Crystal, Space group, Case, Functional, Result, experiment
TiV6O17 (1 0 0), No. 12, -, r2SCAN+D4, surface formation energy 0.3 J/m², -
CsTiO(NO3)3, P21, -, r2SCAN, B_0 7 GPa, -
SrPt4As6, No. 15, -, "AMSET without the carriers' screening of phonons (r2SCAN's bands fitted to HSE06's, with spin-orbit coupling)", "electron mobility at 600 K (AMSET) 204 cm2/V·s; n-type PF_max at 600 K calculated with AMSET 47.3 μW/(cm K²); n-type Seebeck coefficient S (10¹⁹ cm⁻³, 600 K, AMSET) -314 μV/K; zT_max (n-type, 600 K, assumed κ_lat) 1.32; AMSET electron mobility along the second-best axis at 600 K 164 cm2/V·s; electron POP scattering rate at 600 K (undoped crystal) 27.0 per ps", -
Ba6PdPt2, No. 164, -, r2SCAN+rVV10, transport spin polarisation P_t (negative for minority spin) 0.00 %; rms electron velocity at the Fermi level 4.55 10⁵ m/s; lowest Drude plasma frequency in any crystal direction 2.15 eV; product of bulk resistivity and electron mean free path 41.8 10⁻¹⁶ Ω m²; ρ × λ (best axis) 39.8 10⁻¹⁶ Ω m²; resistivity times electron mean free path along the axis where the product is largest 46.5 10⁻¹⁶ Ω m², -
Ca3LaInO4, No. 107, -, r2SCAN, hyperbolic bandwidth 0.10 eV; C* 18; L* colour parameter 61; CIE a* 1; CIELAB b* 18; minimum ħω_p over polarizations 0.08 eV, -
Ni5O8, P-1, -, r2SCAN+U, shear modulus 86 GPa; Young's modulus 223 GPa, -
TaAs4 (1 1 0), No. 15, -, r2SCAN+rVV10, surface formation energy 0.6 J/m², -
rhombohedral LaAlO3, No. 167, -, "r2SCAN, harmonic", "lowest Γ-point optical phonon frequency (r2SCAN, negative if imaginary) 33 cm⁻¹; r2SCAN maximum zone-center phonon frequency without the nonanalytic correction 767 cm⁻¹; lowest r2SCAN phonon frequency at zone-boundary points q = G/2 (negative if imaginary) 88 cm⁻¹; r2SCAN most negative phonon frequency (0 if no imaginary modes) 0 cm⁻¹; highest frequency in the r²SCAN phonon dispersion 767 cm⁻¹; centre of gravity of the r²SCAN vibrational density of states 374 cm⁻¹", -
LiNi6O7, No. 148, -, r2SCAN+U, crystal density 6.25 g/cm3; E_compound − E_competing phases 22 meV atom⁻¹; DOS(E_F) 0.12 per eV per atom, -
Na2CS3, No. 15, -, r2SCAN, E_f -0.5 eV/atom, -
Zn4SeS3, Amm2, -, HSE06, computed E_gap 3.1 eV, -
Dy6MgSc2HfS14, No. 6, -, r2SCAN+rVV10, Young's modulus 120 GPa, -
Zn4Sb7AsO16, No. 6, -, r2SCAN+rVV10, total magnetic moment per atom 0.0 μB/atom, -
GdCo2 (2 1 0), No. 227, -, r2SCAN, work function 3.2 eV, -
K2SrCr2O8, No. 166, -, HSE06, computed E_g^dir 4.44 eV; computed band gap including spin-orbit coupling 4.27 eV, -
Ge2Sb2S7, No. 43, -, r2SCAN, average volume per atom 36 Å3/atom, -
CsGe8H, P21/m, -, r2SCAN, shear modulus 35 GPa; Young's modulus 85 GPa, -
CoAl(BO3)2, No. 148, temperature: 300, r2SCAN+U, "largest principal value of the r2SCAN+U BTE lattice thermal conductivity tensor at room temperature 50.71 W/(m·K); directionally averaged isotopically pure lattice thermal conductivity κ_lat at room temperature from the Boltzmann transport equation with r²SCAN+U 47.93 W/(m·K); four-phonon contribution to the total scattering rate of heat-carrying phonons at room temperature (BTE, r2SCAN+U) 2.0 %; mean free path at which the normalized cumulative κ_ph reaches 0.5 at room temperature in r²SCAN+U BTE calculations 64.9 nm; κ_L along a at room temperature (BTE, r2SCAN+U) 50.71 W/(m·K); r2SCAN+U phonon thermal conductivity in the b direction at room temperature from the Boltzmann transport equation 50.71 W/(m·K)", -
Ni2SiO4 spinel, -, "temperature: 300, grain: 20", r2SCAN+U, "four-phonon contribution to the total scattering rate of heat-carrying phonons at room temperature (BTE, r2SCAN+U) 3.0 %; mean free path at which the normalized cumulative κ_ph reaches 0.5 at room temperature in r²SCAN+U BTE calculations 122.3 nm", -
Sc2Pd4PbGe, No. 123, -, r2SCAN, crystal density 9.64 g/cm3; E_compound − E_competing phases 58 meV atom⁻¹; cohesive energy 4.64 eV/atom; DOS(E_F) 0.44 per eV per atom, -
InHf6N4, No. 166, -, PBEsol, E_f -1.4 eV/atom, -
K4CdGa12Sb6P4, I-43m, -, HSE06, computed E_gap 1.1 eV, -
InAlN2, Pna21, (100) surface, r2SCAN+rVV10, ionization potential (IP) 5.4 eV, -
CaMnNI, No. 59, -, HSE06, computed E_gap 1.7 eV, -
CsTi4Ge4Te4, No. 65, -, r2SCAN, shear modulus 26 GPa; Young's modulus 65 GPa, -
ScTa3C4, No. 221, -, "Meep, on r2SCAN", contrast of the reticle's dense line/space pattern 95.7 %; mask-induced best-focus difference between two pitches 5.9 nm, -
Ag3PbGe4P6, No. 42, -, r2SCAN, total magnetic moment per atom 0.0 μB/atom, -
MgO2, I4/mcm, -, r2SCAN, computed E_gap 3.6 eV, "MgO2 (Pa-3): optical gap = 4.41 eV (nanostructure, UV-Vis absorption)"
LiAg3Si2O6, No. 4, -, r2SCAN+rVV10, crystal density 5.32 g/cm3; E_compound − E_competing phases 69 meV atom⁻¹; cohesive energy 4.98 eV/atom, -
orthorhombic Sb2Se3, -, carriers: electrons, "HSE06 with spin-orbit coupling where it matters, at 300 K", density of states effective mass for electrons m_de with the HSE06 hybrid functional 0.97 m_0, -
Cu2SiTe2Se, No. 36, -, r2SCAN, total magnetic moment per atom 0.0 μB/atom, -
WBO4, No. 141, -, r2SCAN, computed E_gap 0.7 eV, -